First-principles data

monoclinic TaNi3 was studied in revPBE, where its formation energy equals -0.35 eV per atom.
cubic Laves phase ScNi2 was studied in RPBE, where its lattice constant a equals 6.985 Å. When it is measured, a = 6.926 Å (C15 Cu2Mg type).
Within revTPSS, YbAs (Fm-3m) is found to have a lattice constant a of 5.723 Å. When it is measured, a = 5.698 Å (NaCl type).
Within revTPSS, Th3P4-type La3Te4 is found to have a longitudinal speed of sound of 3.65 km/s, a transverse speed of sound of 2.01 km/s and a Debye temperature of 210 K. When it is measured, the Debye temperature is 205 K (calorimetric, low-temperature heat capacity).